DFT results

Within r2SCAN, Pb3S2Se [P-3m1, #164] (+1.5% uniaxial deformation along [0001]) is found to have a cell volume per atom of 27.7 Å³/atom.
InGaAsP [Cm] (-3% biaxial strain in the (010) plane) was studied in PBEsol, where its cell volume per atom equals 23.1 Å³/atom.
Within PBEsol, TiWAl [P-6m2, #187] is found to have a cell volume per atom of 15.6 Å³/atom.
In the lab, BiVO4 (Pbcn) shows a volume of 13.46 Å³/atom (diffraction). BiVO4 [P-4m2] was studied in PBE, where its cell volume per atom equals 12.4 Å³/atom.
Within PBE, Co2In2Al [Cmce] is found to have a cell volume per atom of 16.0 Å³/atom.
Cd2HgF6 [P-3m1, #164] was studied in LDA, where its cell volume per atom equals 12.8 Å³/atom.
When GaN (P63mc) is measured, the volume is 11.52 Å³/atom (diffraction). Within PBE+D3(BJ), zinc-blende GaN [F-43m] is found to have a cell volume per atom of 11.5 Å³/atom.
Measurements on Lu2CdS4 (Fd-3m) find a volume of 23.41 Å³/atom (diffraction). Within PBE, Lu2CdS4 [Fd-3m, #227] is found to have a cell volume per atom of 24.6 Å³/atom.
Within SCAN, cubic CsGeCl3 [Pm-3m] is found to have a cell volume per atom of 29.0 Å³/atom.
Experiment gives Sn (Fd-3m) a volume of 34.19 Å³/atom (diffraction). α-tin [Fd-3m, #227] was studied in PBE+D3(BJ), where its cell volume per atom equals 36.0 Å³/atom.
ordered Mg1.5Cd1.5Sb2 [P-42m, #111] (P = 6 GPa) was studied in PBE, where its cell volume per atom equals 27.6 Å³/atom.
Within PBE, La2NP [R-3m, #166] is found to have a cell volume per atom of 22.9 Å³/atom.